Simulation summary

formula	symmetry	system	theory	remark	result	measured
1T-hafnium(IV) sulfide	No. 164	-	HSE06+D3	-	cell length a 3.616 angstrom; c 6.023 angstrom; mass density 5.907 g cm⁻³; mean nearest-neighbour distance 2.532 angstrom; shortest S–X distance (X in the first shell) 2.532 angstrom; maximum distance from S to its first-shell neighbors 2.532 angstrom	a = 3.625, c = 5.846 Å (CdI2 type), density = 6.03 g/cm³
SnFeF$_6$	No. 148	-	vdW-DF	-	atomic volume 13.7 Å^3/atom	volume = 14.09 Å³/atom (diffraction)
LiBSe2	I-42d	-	HSE06	-	atomic volume 17.6 Å^3/atom	-
Pb$_4$Sb$_2$O	No. 139	-	WC	-	DOS near E$_F$ (about ±0.2 eV) 0.127 states/eV per atom	-
PbSn$_2$Si$_5$	No. 111	-	HSE06	-	bulk modulus B$_0$ 68 GPa	-
Nb2TiSiC4	P3m1	-	PET-OMat-S (machine-learned potential)	without LO-TO splitting	highest phonon wavenumber at q = 0 (without LO–TO splitting) 695 cm⁻¹	-
wurtzite InN	P63mc	-2.4% uniaxial strain along [11-20]	HSE06	-	theoretical band-gap energy 0.67 eV	unstrained InN (P63mc): band gap = 0.7 eV (approximate)
ordered Cd$_{0.4}$Zn$_{0.6}$S$_{0.8}$Te$_{0.2}$	No. 160	-	r2SCAN+D4	-	atomic volume 23.1 Å^3/atom	-
PbCaSeO$_6$	No. 149	-	SevenNet-0 (machine-learned potential)	-	wavenumber of the lowest-lying optical phonon at the Brillouin zone centre (negative if imaginary) 77.10 cm⁻¹	-
A15 AuV$_3$	No. 223	+1.6% biaxial strain in the (110) plane	PBEsol	-	DOS near E$_F$ (about ±0.2 eV) 1.747 states/eV per atom; E$_{strained}$ − E$_{unstrained}$ 6.119 meV per atom; mean in-plane stress σ$_∥$ (positive = tensile) 4.551 GPa	-
Be3Zn2Te5	R3m	-	r²SCAN	-	ε(0) 9.1	-
ordered Mg$_{0.5}$Zn$_{0.5}$O	No. 160	at 4 GPa	LDA	-	theoretical band-gap energy 1.63 eV	Mg0.5Zn0.5O (alloy): band gap = 4.5 eV (film, metastable solid solution)
PbHgLi$_2$Te$_4$	No. 121	-	PET-MAD-S 1.6 (machine-learned potential)	-	atomic volume 33.7 Å^3/atom	-
barium molybdate(VI) (BaMoO$_4$)	No. 11	-	PET-OMAD-S (machine-learned potential)	-	Voigt–Reuss–Hill shear modulus 13.94 GPa; Hill Young's modulus E$_H$ 37.11 GPa; Poisson's ratio (Voigt–Reuss–Hill average) 0.331; polycrystalline longitudinal elastic wave velocity v$_l$ 3.389 km s⁻¹; polycrystalline shear wave velocity 1.703 km s⁻¹; Θ$_D$ (elastic) 220.6 K	BaMoO4 (I41/a): Debye temperature = 295 K (calorimetric, relaxation calorimetry at very low temperatures)
NiCuScY	No. 216	on the lattice of YScIrNi	LDA	-	total magnetic moment per atom 0.00 μB per atom	-
V$_2$Hf$_2$CN$_3$	No. 123	-	PBEsol	-	atomic volume 10.2 Å^3/atom	-